DFT results

| crystal | symmetry | system | lab value | theory | remark | result |
|---|---|---|---|---|---|---|
| Si3C2Ge | I-4m2 | - | - | PET-OMAD-S (machine-learned potential) | - | enthalpy of formation 0.11 eV atom⁻¹ |
| trigonal CdHgSeTe | No. 156 | -3% (0001) biaxial strain | - | HSEsol | - | theoretical bandgap energy 0.00 eV |
| WMoSTe<sub>3</sub> | - | isolated sheet | - | DFT-PBEsol | doubtful | valence band maximum below the vacuum level 4.74 eV |
| InGaAsBi | Pmm2 | on the lattice of InGaAsSb | - | DFT-PBE | - | mean nearest-neighbour distance 2.614 Å; mean distance d<sub>avg</sub> of the 4 nearest atoms from the Bi site 2.780 Å |
| wurtzite aluminum monophosphide | - | - | AlP (zincblende, F-43m): smallest direct gap 3.58 eV (300 K) | GW (G0W0 from PBE) | - | theoretical minimum direct band gap 3.310 eV |
| rhombohedral Li<sub>3</sub>Os<sub>3</sub>PdO<sub>8</sub> | No. 166 | - | - | DFT-r2SCAN | - | average volume per atom 10.3 Å3/atom |
| WMoS<sub>4</sub> | - | isolated sheet | - | DFT-r2SCAN | - | theoretical bandgap energy 1.80 eV |
| zinc-blende hafnium(IV) carbide | - | - | - | DFT-PBE | - | energy per atom referenced to form 1 in space group P63mc 89.63 meV atom⁻¹ |
| tetragonal HfZrN<sub>2</sub> | No. 123 | -2% (001) biaxial strain | - | PET-MAD-S 1.6 (machine-learned potential) | - | average volume per atom 11.5 Å3/atom |
| copper(II) aluminate spinel | - | - | formation enthalpy -1823 kJ/mol (298 K) | DFT-PBEsol | - | enthalpy of formation -2.36 eV atom⁻¹ |
| monoclinic SrCa<sub>3</sub>Cr<sub>4</sub>O<sub>12</sub> | No. 6 | - | - | PBE+U | - | average volume per atom 11.1 Å3/atom |
| magnesium monoxide | - | - | volume 9.33 Å³/atom (298 K, diffraction) | DFT-r2SCAN | - | average volume per atom 9.2 Å3/atom |
| rhombohedral diiron trioxide | No. 167 | -3% (0001) biaxial strain | unstrained Fe2O3 (R-3c): volume 10.06 Å³/atom (diffraction) | rigid-ion Morse (force field) | - | average volume per atom 9.2 Å3/atom |
| monoclinic Nb<sub>2</sub>VN<sub>3</sub> | No. 12 | +3% (001) biaxial strain | - | DFT-PBEsol | - | density of states N(E) averaged over approximately E<sub>F</sub> ± 0.4 eV 0.323 states/eV per atom; energy relative to the unstrained structure 33.97 meV atom⁻¹; average in-plane stress (tensile positive) 17.78 GPa |
| tetragonal SnCd<sub>2</sub>Se<sub>3</sub> | No. 139 | +2.4% (100) biaxial strain | - | DFT-PBE | - | c-axis length 17.86 Å; theoretical density 6.254 g/cc; mean nearest-neighbour distance 2.905 Å; shortest bond length from Se to its first coordination sphere 2.888 Å; longest Se bond length in the first coordination shell 3.024 Å; perpendicular strain ε<sub>⊥</sub> along the (100) normal -2.087 % |
| orthorhombic Ba<sub>2</sub>SnTiO<sub>6</sub> | No. 25 | - | - | DFT-PBEsol | - | enthalpy of formation -2.76 eV atom⁻¹ |
| tetragonal Ti<sub>2</sub>AgCu | No. 99 | - | - | DFT (LDA) | - | average volume per atom 14.7 Å3/atom |
| WMoO6 | - | sheet, -2% biaxial strain in its plane | - | DFT-r2SCAN | doubtful | electron affinity (EA) 8.68 eV |
| orthorhombic LiCH<sub>3</sub>Se<sub>3</sub> | No. 33 | - | - | PBE+D3(BJ) | - | enthalpy of formation -0.02 eV atom⁻¹ |
| cubic MoAl<sub>2</sub> | No. 225 | - | - | DFT-PBEsol | - | density of states N(E) averaged over approximately E<sub>F</sub> ± 0.2 eV 1.145 states/eV per atom; average electron speed at the Fermi level 3.629 10⁵ m/s; spin polarisation near the Fermi level -9.33 % |
| NaBi2 | Fd-3m | - | - | PBEsol+D3(BJ) | - | B<sub>0</sub> 42 GPa |
| tetragonal MgLaScO<sub>4</sub> | No. 107 | - | - | DFT-PBEsol | - | conduction-band effective mass 0.63 mₑ |
| Cd3InAlO6 | R3m | at 10 GPa | - | DFT-PBEsol | - | lattice parameter a 3.342 Å; c-axis length 44.67 Å; theoretical density 6.629 g/cc; mean nearest-neighbour distance 2.074 Å |
| hexagonal BaAgAs | No. 194 | - | volume 27.32 Å³/atom (diffraction) | DFT-PBEsol | - | average volume per atom 26.9 Å3/atom |
| FeB-type titanium monosilicide | - | - | - | LDA (VWN) | doubtful: the average over energy may be far from the value at the Fermi level itself, and can even change the other way | density of states N(E) averaged over approximately E<sub>F</sub> ± 0.2 eV 0.321 states/eV per atom |
| monoclinic Ga<sub>4</sub>Se<sub>3</sub>Te<sub>3</sub> | No. 6 | - | - | PET-OMAD-S (machine-learned potential) | - | average volume per atom 27.8 Å3/atom |
| hexagonal LaNiSnH<sub>2</sub> | No. 194 | - | - | DFT-r2SCAN | - | average volume per atom 14.8 Å3/atom |
| LuSbO3 | R-3 | - | - | MACE-MPA-0 (machine-learned potential) | - | B<sub>0</sub> 49 GPa |
| trigonal Pt<sub>2</sub>Al<sub>3</sub> | No. 164 | in the Pt<sub>2</sub>Ga<sub>3</sub> lattice | - | PBEsol+SOC | - | density of states N(E) averaged over approximately E<sub>F</sub> ± 0.2 eV 0.189 states/eV per atom |
| orthorhombic Mn<sub>2</sub>CoO<sub>3</sub> | No. 71 | -0.8% (001) biaxial strain | - | MACE-MPA-0 (machine-learned potential) | - | energy relative to the unstrained structure 1.201 meV atom⁻¹; average in-plane stress (tensile positive) -2.136 GPa |
| aluminium nitride | - | uniaxially strained by -1% along [0001] | unstrained AlN (P63mc): volume 10.43 Å³/atom (diffraction) | DFT-PBEsol | - | average volume per atom 10.5 Å3/atom |
| trigonal GaBP<sub>2</sub> | No. 156 | - | - | revPBE | - | enthalpy of formation -0.11 eV atom⁻¹ |